Calculated properties

* W2S3Se (Pm), ultrathin sheet, 1-layer: DFT-LDA CBM effective mass 0.26 m_e
* trigonal Te, I_Te defect, substituted fraction x = 1/27: DFT-LDA (remark: doubtful: it includes the strain energy of another functional's geometry) energy of substitution -0.15 eV
* greenockite (CdS), (11-20)-oriented surface, 6.2 Å thin film: DFT (PBEsol) surface energy per unit area 0.42 J m⁻²
* Ca2SnGe (Amm2): SevenNet-0 (machine-learned potential) bulk modulus B 40 GPa
* La4N2S3 (Pnnm): DFT (PBE) ΔHf -1.93 eV/atom
* AlCr2B2 MAB phase, Zn_Al defect, substituted fraction x = 1/5: DFT (PBEsol) a-axis lattice constant 2.905 Å, lattice parameter b 10.97 Å, unit cell dimension c 2.904 Å, average bond length at the dopant site (2 nearest neighbors) 2.261 Å, relative change in volume per atom 0.145 %
* Al3In intermetallic (I4/mmm), Vac_Al^{×} defect (site 1 of 2), In-rich limit, 36-atom supercell: SevenNet-0 (machine-learned potential) E_form -0.06 eV
* rhodium germanide RhGe (Pnma), (001)-oriented surface, 13.0 Å thin film: PET-MAD-S 1.6 (machine-learned potential) surface energy per unit area 1.60 J m⁻²
* Zn2SSe (Cm), (010)-oriented surface, 9.7 Å thin film: DFT (PBEsol) mean distance to the closest neighbouring atom 2.317 Å, film thickness (nucleus to nucleus) 8.238 Å, minimum nearest-neighbour distance 2.236 Å
* HfZrO4 (Cmmm), (100) surface, 10.2 Å film: r2SCAN meta-GGA mean distance to the closest neighbouring atom 2.017 Å, film thickness (nucleus to nucleus) 9.444 Å, minimum nearest-neighbour distance 1.957 Å
* Ir (Cmcm): DFT (PBE) electronic density of states near the Fermi level (within about 0.4 eV) 1.249 states/eV per atom, direction-averaged Drude plasma frequency 9.143 eV, direction-averaged ρλ 3.872 10⁻¹⁶ Ω m² [measured: Ir (Fm-3m): product of resistivity and mean free path = 3.8 10⁻¹⁶ Ω m² (film, 295 K, by Fuchs' model, Fuchs-Sondheimer fit of resistivity against thickness)]
* beta-InSe (P63/mmc), ultrathin sheet, 3 ML: PBEsol+D3 CBM effective mass 0.14 m_e
* GeSiO4 (Cmmm): MACE-MPA-0 (machine-learned potential) atomic volume 8.9 Å³ per atom
* Mo2SeTe3 (Pm), ultrathin sheet, 1-layer: DFT (PBEsol) (remark: doubtful) work function 4.90 eV
* TiSc2SiO7 (Cm), (010)-oriented surface, 13.0 Å thin film: DFT (PBEsol) mean distance to the closest neighbouring atom 1.773 Å, film thickness (nucleus to nucleus) 11.98 Å, minimum nearest-neighbour distance 1.624 Å
* TlBiSe2 (R-3m), (11-20) surface, 6.5 Å film: DFT (PBE) work function 4.32 eV [measured: TlBiSe2 (R-3m): work function = 4.7 eV ((001) face, 300 K, He I photoemission with sample bias)]
* W2Ta2S5Se3 (Cm), S_Se^{×} defect (site 1 of 3), 24-atom simulation cell: LAK electronic density of states near the Fermi level (within about 0.4 eV) 0.384 states/eV per atom
* hafnium zirconium selenide Hf3ZrSe8 (P2/m), vanadium substitutional on hafnium (site 2 of 2), substituted fraction x = 1/6: DFT-LDA (remark: doubtful: the moment doesn't fit the electron count, so bands are partly filled on this k-mesh) total magnetization of the cell 1.251 Bohr magnetons, largest atomic spin magnetic moment 1.355 Bohr magnetons
* scheelite-type MoCaO4 (I41/a), N_O defect, with 12.5% nitrogen: DFT (PBE) total magnetization of the cell 1 Bohr magnetons, largest atomic spin magnetic moment 0.476 Bohr magnetons
* hafnium zirconium tin sulfide HfZrSn2S8 (Pm): PET-OMAD-S+D3(BJ) (machine-learned potential) (remark: without LO-TO splitting) highest-frequency Γ mode without LO–TO splitting 337 1/cm
* Pt3TeSSe4, ultrathin sheet: HSE06 hybrid DFT (remark: doubtful) E_vac − E_CBM 4.48 eV
* Ta2Ag2S3Te3 (Amm2), Cd_Ag defect, substituted fraction x = 1/6: DFT (PBE) energy of substitution -0.02 eV
* CrMo3S4Se4 (P3m1), Sb_Mo defect (next to 6 S), substituted fraction x = 1/9: r²SCAN+rVV10 energy of substitution 5.13 eV
* hafnium selenide HfSe2, vanadium substitutional on hafnium in a sheet, substituted fraction x = 1/12: DFT (PBEsol) (remark: doubtful: the moment doesn't fit the electron count, so bands are partly filled on this k-mesh) total magnetization of the cell 1.595 Bohr magnetons, largest atomic spin magnetic moment 1.390 Bohr magnetons
* calcium titanium oxide CaTiO3 (Imma): HSE06 hybrid DFT calculated band-gap energy 3.60 eV [measured: CaTiO3 (Pnma): band gap = 3.6 eV (approximate)]
* hafnium vanadium nitride HfVN2 (Pmmn), (001)-oriented surface, 15.3 Å thin film: r2SCAN meta-GGA surface energy per unit area 2.56 J m⁻²
* vanadium phosphide VP, (10-10) slab, around 8 angstroms thick, outermost phosphorus swapped out for sulfur: WC (remark: doubtful) net spin moment 0.10 μ_B/atom
* CrCo3S4Br4, sheet: DFT (PBE) net spin moment 0.25 μ_B/atom
* magnesium cadmium selenide MgCdSe2 (P63mc), Br_Se defect (next to 1 Cd and 3 Mg), with 25% bromine: HSE06 hybrid DFT calculated largest energy gap near the Fermi level 1.375 eV, calculated E_LUMO − E_HOMO 0.000 eV
* SnGe2N4 (P21/m), (010)-oriented surface, 8.1 Å thin film: DFT (PBE) surface energy per unit area 1.63 J m⁻²
* ThSc3As4 (Pm-3m): MS2 electronic density of states near the Fermi level (within about 0.4 eV) 0.278 states/eV per atom
* niobium tin sulfide NbSnS4 (P2/m): optB88-vdW atomic volume 22.5 Å³ per atom